Task: estimate the GGA-PBEsol result for CaMgSi₂O₆ (space group R-3).
Answer: C33 217.5 GPa, C44 36.19 GPa, polycrystalline Poisson's ratio ν (Hill average) 0.256, longitudinal wave velocity of the polycrystalline aggregate 8.586 km s⁻¹, S-wave velocity of the polycrystalline material 4.920 km s⁻¹ and Debye temperature (elastic) 727.2 K
As measured, CaMgSi2O6 (C2/c) has a longitudinal speed of sound of 8.04 km/s (Brillouin scattering). As measured, CaMgSi2O6 (C2/c) has a Debye temperature of 662 K (298 K, from elastic constants). As measured, CaMgSi2O6 (diopside, C2/c) has a Poisson's ratio of 0.26 and a transverse speed of sound of 4.44 km/s.

Q: What does GGA-PBEsol give for AlB2-type TaB₂ (space group P6/mmm)?
A: The C33 is 477.0 GPa, the C44 is 227.2 GPa, the largest normal-mode wavenumber at the simulation cell's Brillouin-zone center is 816.4 1/cm, the polycrystalline Poisson's ratio ν (Hill average) is 0.228, the longitudinal wave velocity of the polycrystalline aggregate is 6.980 km s⁻¹ and the S-wave velocity of the polycrystalline material is 4.144 km s⁻¹.

Q: What does GGA-PBEsol give for ZrTi₂NbN₄ (space group P4mm)?
A: The C33 is 594.2 GPa, the C44 is 130.0 GPa, the polycrystalline Poisson's ratio ν (Hill average) is 0.257, the longitudinal wave velocity of the polycrystalline aggregate is 8.743 km s⁻¹, the S-wave velocity of the polycrystalline material is 5.000 km s⁻¹ and the Debye temperature (elastic) is 760.1 K.

Q: What does GGA-PBEsol give for RbYS2 (space group R-3m) (-2% biaxial strain in the (0001) plane)?
A: The C33 is 93.63 GPa, the C44 is 29.71 GPa, the strain energy E_s is 6.864 meV/atom, the ⟨σ_∥⟩ (tension positive) is -2.093 GPa, the polycrystalline Poisson's ratio ν (Hill average) is 0.255 and the longitudinal wave velocity of the polycrystalline aggregate is 4.880 km s⁻¹.

Task: estimate the GGA-PBEsol result for hexagonal La2O3 (space group P-3m1) (at 4 GPa).
Answer: C33 143.1 GPa, C44 74.11 GPa, polycrystalline Poisson's ratio ν (Hill average) 0.339, longitudinal wave velocity of the polycrystalline aggregate 5.439 km s⁻¹, S-wave velocity of the polycrystalline material 2.685 km s⁻¹ and Debye temperature (elastic) 359.9 K
Experimentally, La2O3 (P-3m1) at ambient pressure has a Debye temperature of 433 K.

Task: estimate the GGA-PBEsol result for Y₃ScB₈ (space group P6/mmm).
Answer: C33 349.9 GPa, C44 171.8 GPa, largest normal-mode wavenumber at the simulation cell's Brillouin-zone center 721.0 1/cm, energy of mixing ΔE_mix (reference states: YB₂ and ScB₂, both in space group P6/mmm) 19.41 meV/atom, polycrystalline Poisson's ratio ν (Hill average) 0.144 and longitudinal wave velocity of the polycrystalline aggregate 9.064 km s⁻¹

Q: What does DFT-LDA give for IrHg2 (space group P4/mmm)?
A: The C33 is 264.2 GPa, the C44 is 76.37 GPa, the polycrystalline Poisson's ratio ν (Hill average) is 0.325, the longitudinal wave velocity of the polycrystalline aggregate is 3.686 km s⁻¹, the S-wave velocity of the polycrystalline material is 1.877 km s⁻¹ and the Debye temperature (elastic) is 228.9 K.

Task: estimate the GGA-PBEsol result for ferroelectric LiNbO₃ (at 4 gigapascals).
Answer: C33 256.3 GPa, C44 70.98 GPa, polycrystalline Poisson's ratio ν (Hill average) 0.270, longitudinal wave velocity of the polycrystalline aggregate 6.959 km s⁻¹, S-wave velocity of the polycrystalline material 3.908 km s⁻¹ and Debye temperature (elastic) 597.4 K
Experiment gives LiNbO3 (R3c) at ambient pressure a C33 of 245 GPa (single crystal, constant field), a C44 of 59.5 GPa (single crystal), a Poisson's ratio of 0.25, a longitudinal speed of sound of 7.4 km/s, a transverse speed of sound of 3600 m/s (single crystal, quasi-shear wave, about 5 deg from Z axis in Y-Z plane) and a Debye temperature of 569.2 K (293 K, from elastic constants, Hill average from single-crystal elastic constants, resonance).